Calculated properties

rock-salt TlCl (Fm-3m)
functional: PW91
volume: 33.6 Å³ per atom
experimental value: TlCl (Pm-3m): volume = 29.68 Å³/atom (diffraction)

silver gallium bromide AgGaBr₄ (Cmcm)
functional: DFT-LDA
volume: 30.7 Å³ per atom

NiAsO₃ (R3m)
functional: DFT (PBEsol)
volume: 11.2 Å³ per atom

lanthanum yttrium nitride LaY₃N₄ (Pm3̄m)
functional: DFT (PBE)
volume: 15.8 Å³ per atom

Co₃Mn₃AsP₂ (P6̄2m)
functional: MACE-MPA-0 (machine-learned potential)
volume: 12.0 Å³ per atom

Al12Ag3Au (Im-3m)
functional: DFT (PBE)
volume: 16.8 Å³ per atom

GaCuIBr₃ (Cm)
functional: vdW-DF-cx
volume: 26.8 Å³ per atom

Re₄Y₂SiGeC₂ (Amm2)
functional: DFT (PBEsol)
volume: 15.6 Å³ per atom

BN (P-6m2)
functional: rev-vdW-DF2
volume: 8.9 Å³ per atom
experimental value: BN (F-43m): volume = 5.91 Å³/atom (diffraction)

rock-salt rubidium fluoride
functional: PET-MAD-S 1.6+D3(BJ) (machine-learned potential)
volume: 21.9 Å³ per atom
experimental value: volume = 22.43 Å³/atom (diffraction)

hafnium titanium nitride HfTi₅N₆ (C2/m)
functional: DFT (PBEsol)
volume: 9.7 Å³ per atom

In2GaSe3 (P1)
functional: DFT-LDA
volume: 26.7 Å³ per atom

SnSi₃Ge₄ (P4̄3m)
functional: DFT-LDA
volume: 22.4 Å³ per atom

vacancy-ordered double perovskite cesium tin(IV) chloride (Fm3̄m)
functional: r2SCAN meta-GGA
volume: 32.0 Å³ per atom
experimental value: volume = 30.97 Å³/atom (diffraction)

rock-salt barium monoxide
functional: PBE+D3(BJ)
volume: 21.4 Å³ per atom

intermetallic NiFe (Pmma)
functional: r2SCAN meta-GGA
volume: 11.3 Å³ per atom
experimental value: NiFe (P4/mmm): volume = 11.49 Å³/atom (diffraction)

clinopyroxene magnesium metagermanate
functional: DFT (PBEsol)
volume: 10.9 Å³ per atom
experimental value: volume = 10.88 Å³/atom (293 K, diffraction)

TiGe2O6 (C2)
functional: MACE-MPA-0+D3(BJ) (machine-learned potential)
volume: 15.3 Å³ per atom

zinc mercury telluride Zn₃HgTe₄ (P4̄3m)
functional: DFT (PBEsol)
volume: 29.3 Å³ per atom

intermetallic Ni₃Sn₄ (C2/m)
functional: PET-OMat-S (machine-learned potential)
volume: 18.2 Å³ per atom
experimental value: volume = 17.86 Å³/atom (diffraction)

gallium indium antimonide Ga₂InSb₃ (P3m1)
functional: PET-MAD-S 1.6 (machine-learned potential)
volume: 30.9 Å³ per atom

scheelite-type silver pertechnetate (I4₁/a)
functional: MACE-MPA-0 (machine-learned potential)
volume: 15.1 Å³ per atom
experimental value: volume = 13.84 Å³/atom (100 K, diffraction)

magnesium cadmium sulfide MgCdS₂ (R3m)
functional: r2SCAN meta-GGA
volume: 24.0 Å³ per atom

PtNiAl2 (P21)
functional: MACE-MPA-0 (machine-learned potential)
volume: 13.6 Å³ per atom

manganese bismuth (MnBi) (P6₃/mmc)
functional: PET-OMat-S (machine-learned potential)
volume: 23.2 Å³ per atom
experimental value: volume = 24.50 Å³/atom (diffraction)

TiPbCl₃I₃ (P3)
functional: PBE+D3(BJ)
volume: 33.9 Å³ per atom

Ba2GeSe2Te2 (P21/m)
functional: DFT (PBEsol)
volume: 32.7 Å³ per atom
experimental value: volume = 33.13 Å³/atom (diffraction)

HfZrAl6 (Cmcm)
functional: r2SCAN meta-GGA
volume: 17.0 Å³ per atom

Ga₂SeS (R3m)
functional: PET-OMAD-S+D3(BJ) (machine-learned potential)
volume: 21.5 Å³ per atom

intermetallic MgPb (R3̄m)
functional: DFT-LDA
volume: 24.8 Å³ per atom

nickel platinum silicide Ni₄Pt₂Si₃ (Amm2)
functional: DFT (PBE)
volume: 12.8 Å³ per atom

monoclinic zirconium dioxide
functional: MACE-MPA-0+D3(BJ) (machine-learned potential)
volume: 12.1 Å³ per atom
experimental value: volume = 11.74 Å³/atom (diffraction)